WP2 (C2/m), -1.6% strain applied along the [010] axis by PBEsol → unit-cell edge length a 8.478 angstrom, b 3.101 angstrom, c lattice constant 7.484 angstrom, theoretical density 9.501 g/cm³, average nearest-neighbor distance ⟨d_NN⟩ 2.378 angstrom, minimum distance from P to its nearest neighbors 2.188 angstrom [experimental value: WP2 (alpha, monoclinic OsGe2-type, C2/m): a = 8.49, b = 3.162, c = 7.456 Å (single crystal, single-crystal X-ray diffraction, on the paper's own axes); unstrained WP2 (α, C2/m): density 9.3 g/cm³]
Ti2PbSrO6 (P4/mmm), (001) biaxial strain, ε = +2.25% by PBEsol → softest optical mode frequency at q = 0 (negative if unstable) -214.9 cm^-1
CoAuAs2S2 (P21), -3% biaxial strain in the (010) plane by PET-OMat-S (machine-learned potential) → atomic volume 16.7 Å^3/atom
IrCu3 (Pmm2), on the lattice of IrCo3 by PBEsol → average nearest-neighbor distance ⟨d_NN⟩ 2.497 angstrom, mean Cu-site bond distance (CN = 12) 2.530 angstrom
Zn4Te3Se (P-43m) by PET-OMAD-S (machine-learned potential) → longitudinal acoustic velocity (polycrystalline average) 3.839 km/s, v_t (polycrystal) 2.058 km/s, θ_D from the mean sound velocity 229.4 K
Ta3NbS8 (Pmm2), +1% biaxial strain in the (010) plane by PBEsol → computed bandgap 0.00 eV
FeAuTe2 (Cm), +1.5% strain applied along the [100] axis by PBEsol → computed bandgap 0.00 eV
2H-WSe2 (P6_3/mmc), -1.6% strain applied along the [1-100] axis by GFN1-xTB (tight binding) → computed direct gap E_g,dir 2.070 eV [experimental value: WSe2 (P63/mmc): smallest direct gap 1.69 eV (as the energy of the A exciton, extrapolated to 0 K, by reflectance contrast spectroscopy, on a flake 20 nm thick)]
Ge3Si (Cm), +6.75% shear strain between [001] and [010] by MACE-MPA-0 (machine-learned potential) → strain energy E_s 17.68 meV atom⁻¹, tangential stress 3.699 GPa
thiospinel Co2ZnS4, +1% strain applied along the [001] axis by PBEsol → theoretical density 4.816 g/cm³, average nearest-neighbor distance ⟨d_NN⟩ 2.246 angstrom, minimum distance from S to its nearest neighbors 2.234 angstrom, maximum first-shell bond length around sulfur 2.319 angstrom, average transverse strain -0.322 %
YbSi (Cmcm) by r2SCAN → atomic volume 22.9 Å^3/atom
cerussite (PbCO3), (001) biaxial strain, ε_∥ = +2%, ε_⊥ = 0 by HSE06@PBE → computed bandgap 4.92 eV [experimental value: unstrained PbCO3 (Pnma): band gap 4.4 eV]
InBAsSb (R3m) by PET-MAD-S 1.6 (machine-learned potential) → formation enthalpy 0.10 eV/atom
Al (Im-3m), at 2 GPa by PET-MAD-S 1.6 (machine-learned potential) → single-crystal elastic constant C11 65.72 GPa, single-crystal elastic constant C12 107.2 GPa, single-crystal elastic constant C44 61.26 GPa
BiCd3PAs2 (P-6m2) by MACE-MPA-0 (machine-learned potential) → softest optical mode frequency at q = 0 (negative if unstable) 17.62 cm^-1
WZr2SiO8 (R3m) by MACE-MPA-0 (machine-learned potential) → atomic volume 26.3 Å^3/atom
ordered CuIn0.5Ga0.5O2 (P2/m), -1% strain applied along the [100] axis by LDA → unit-cell edge length a 5.360 angstrom, b 3.111 angstrom, c lattice constant 5.970 angstrom, theoretical density 6.579 g/cm³, average nearest-neighbor distance ⟨d_NN⟩ 1.871 angstrom, minimum distance from In to its nearest neighbors 2.132 angstrom
CoCaO3 (Pm-3m), pressure: 8 GPa by PBEsol → electronic density of states near the Fermi level (within about 0.2 eV) 0.649 states/eV per atom, spin polarization P close to the Fermi level -76.94 %, maximum atom-resolved spin moment 1.742 μ_B
Ir3Ru7 (P3m1), [11-20], [1-100] shear strain component = +3.38% by PBEsol → electronic density of states near the Fermi level (within about 0.2 eV) 0.807 states/eV per atom, strain energy E_s 11.07 meV atom⁻¹, tangential stress 7.600 GPa
ZnPbS2 (R-3m) by LDA → isotropic shear modulus μ (Hill approximation) 14.47 GPa, Young's modulus E in the Hill approximation 37.49 GPa, single-crystal elastic constant C11 84.05 GPa, single-crystal elastic constant C12 32.07 GPa, single-crystal elastic constant C13 17.12 GPa
ordered In0.5AlGa0.5S3 (R3) by LDA → theoretical density 3.967 g/cm³, average nearest-neighbor distance ⟨d_NN⟩ 2.384 angstrom, unit-cell edge length a 6.145 angstrom, c lattice constant 16.55 angstrom, mean distance between the S site and its first-shell neighbors 2.430 angstrom
ScYLa2O6 (Amm2), pressure: 10 GPa by PET-MAD-S 1.6 (machine-learned potential) → atomic volume 14.0 Å^3/atom
PtSeTe (P3m1) by LAK → N(E_F) 0.289 states/eV per atom
Ni2AgCuPd2 (Amm2) by PBEsol (remark: doubtful) → magnetic moment 0.26 μ_B/atom
Sc2AlBN4 (Pm) by PBEsol → mean Sc-site bond distance (CN = 4) 2.173 angstrom
ordered PbS0.6Se0.4 (R-3m), (0001) biaxial strain, ε_∥ = +4.5%, ε_⊥ = 0 by RPBE → computed direct gap E_g,dir 0.807 eV
CrMo2NbN4 (P2/m) by MACE-MPA-0 (machine-learned potential) → atomic volume 9.9 Å^3/atom
LiPO3 (R-3c) by PBEsol → atomic volume 10.6 Å^3/atom [experimental value: LiPO3 (P21/c): volume 11.91 Å³/atom (diffraction)]
ordered Sc0.6In0.2Al0.2N (R3m) by r2SCAN → computed bandgap 1.03 eV
PdNiAg2Sn4 (P-3m1) by vdW-DF-C09 → formation enthalpy -0.14 eV/atom
fluorite-type Sn2Pt (Fm-3m), (001) biaxial strain, ε = -1.6% by PBEsol → theoretical density 10.83 g/cm³, average nearest-neighbor distance ⟨d_NN⟩ 2.783 angstrom, minimum distance from Sn to its nearest neighbors 2.783 angstrom, maximum first-shell bond length around tin 2.783 angstrom, strain component in the direction normal to (001) 1.979 %
GaSi2 (P-3m1), at the lattice parameters of GaAl2 by PW91 → electronic density of states near the Fermi level (within about 0.2 eV) 0.438 states/eV per atom